According to PET-OMat-S (machine-learned potential), a Zn-on-B substitution in RbMgBO3 (space group P6_3/mmc) (1 in 6) has a substitution energy of 4.33 eV.
According to LDA, a 2D sheet of 3R-MoSSe (space group R3m) (2 layers) (remark: doubtful) has an ionization potential of 4.67 eV.
At the GGA-PBE level, L11 NiCu(10-10) (4.4 Å film) shows a net magnetization of 0.23 μB/atom.
According to rSCAN, the (11-20) surface of CuInSTe (space group R3m) (4.2 Å film) has an ionization potential of 5.26 eV.
According to PET-OMat-S (machine-learned potential), NiSnAs2(11-20) (space group R3m) (8.0 Å film) has a surface energy per unit area of 0.25 J/m2.
At the LDA level, a neutral native Sn interstitial in Li3Ag3Sn2 (space group Pmm2) (under -1% of biaxial strain in the (001) plane (on the ordered crystal's own axes), 32-atom cell) shows a DOS near E_F (about ±0.4 eV) of 0.240 states/eV per atom.
According to GGA-PBE, a neutral Te vacancy in a sheet of WSeTe (36-atom cell) has an out-of-plane distance between the outermost atoms of 3.748 Å, an average nearest-neighbor outward relaxation at the defect site of -0.100 Å and a largest displacement of a host atom of 0.221 Å.
According to GGA-PBE, AlNbO4 (space group Pnc2) has a calculated E_gap of 3.16 eV.
At the GGA-PBEsol level, a neutral Y vacancy defect in Y2Sc2InN5 (space group C2/m) (30-atom cell, from the pure elements) shows an E_f of 8.90 eV.
According to GGA-PBE, a neutral native N interstitial in phenacite-type Ge3N4 (28-atom cell) has a calculated HOMO-LUMO gap of 0.573 eV.
According to GGA-PBEsol, LiZnSb(11-20) (space group P6_3mc) (6.5 Å film) (remark: doubtful: it includes the strain energy of another functional's geometry) has a surface energy per unit area of 0.54 J/m2.
According to WC, a La-on-Ba substitution in Ba2YCu3O8 (space group P4/mmm) (1 in 4) has a DOS near E_F (about ±0.4 eV) of 0.419 states/eV per atom.
Experiment gives CdS (P63mc) a work function of 4.7 eV. According to AM05, wurtzite CdS(10-10) (3.6 Å film) (remark: doubtful) has a work function of 6.24 eV.
At the LDA level, the (11-20) surface of CdZnSSe (space group P3m1) (4.0 Å film) shows an ionization potential of 6.23 eV.
At the PET-OMat-S (machine-learned potential) level, the (100) surface of HfTi3 (space group Imm2) (7.5 Å film) shows a surface energy per unit area of 1.77 J/m2.
Measurements on C (graphene, P63/mmc) find a work function of 4.5 eV (monolayer, UPS). At the LDA level, a sheet of graphite (C) (space group P63/mmc) (1 layer) (remark: doubtful) shows a work function of 4.48 eV.
At the optB86b-vdW level, a sheet of BiSbTe3 (space group R3m) (2 layers) (remark: doubtful) shows an ionization potential of 4.94 eV.
According to SevenNet-l3i5+D3(BJ) (machine-learned potential), CdSiO3(100) (space group C2/m) (20.2 Å film) has a surface energy per unit area of 0.35 J/m2.
According to HSEsol, B2 IrGa(110) (6.5 Å film) has a calculated E_gap of 0.00 eV.
According to SevenNet-0 (machine-learned potential), Be3Zn3S4Se2 (space group Cm) has a minimum optical phonon frequency ω_min at the Γ point (imaginary modes negative) of 86.79 cm^-1.
At the GGA-PBEsol level, a neutral Se vacancy defect in Mg3Zn3S5Se (space group P3m1) (48-atom cell) shows a calculated largest energy gap near the Fermi level of 1.477 eV and a calculated HOMO-LUMO gap of 1.477 eV.
At the GGA-PBE level, Ti2PtNiSi2 (space group Pmc2_1) shows a minimum optical phonon frequency ω_min at the Γ point (imaginary modes negative) of 94.77 cm^-1.
According to GGA-PBEsol, the (11-20) surface of ZrSiC2 (space group R3m) (6.6 Å film) has an electron affinity χ of 2.92 eV.
According to LDA, a 2D sheet of ScSbSe2Te (space group R3m) (1 layer) (remark: doubtful) has an ionization potential of 5.78 eV.
At the r²SCAN level, a neutral Ga vacancy defect in ordered Ga0.5Sc0.5N (space group P-4m2) (32-atom cell, from the pure elements) shows an E_f of 7.13 eV.
At the GGA-PBEsol level, a Te-on-Br substitution in Be2YN2Br (space group P-6m2) (1 in 4) (remark: doubtful: the average over energy may be far from the value at the Fermi level itself, and can even change the other way) shows a DOS near E_F (about ±0.4 eV) of 0.258 states/eV per atom.
Experiment gives Cd (P63/mmc) a = 2.979, c = 5.617 Å (293 K) and a density of 8.64 g/cm³ (distorted hcp). According to GGA-PBE, hexagonal close-packed Cd has a cell length a of 3.004 Å, a c-axis length of 5.923 Å, a ρ_calc of 8.062 g cm⁻³, a mean nearest-neighbor separation of 3.004 Å and a minimum interatomic distance of 3.004 Å.
At the rVV10 level, a 2D sheet of Sn2AsPCl2 (space group Pm) (2 layers) (remark: doubtful) shows an ionization potential of 4.53 eV.
At the WC level, Pd2Au(001) (space group Cmcm) (9.9 Å film) shows a DOS near E_F (about ±0.2 eV) of 1.244 states/eV per atom.
At the GGA-PBE level, a Ga-on-Sn substitution in ordered Sn0.125Si0.875 (space group P-43m) (1 in 4) shows a substitution energy of -0.12 eV.
According to GGA-PBEsol, a Nb-on-Zr substitution (site 2 of 3) in TiZr5N6 (space group P-6m2) (5% Nb) has a DOS near E_F (about ±0.4 eV) of 0.292 states/eV per atom.
At the GGA-PBE level, the (10-10) surface of breithauptite (NiSb) (space group P63/mmc) (6.9 Å film) shows a DOS near E_F (about ±0.2 eV) of 0.915 states/eV per atom.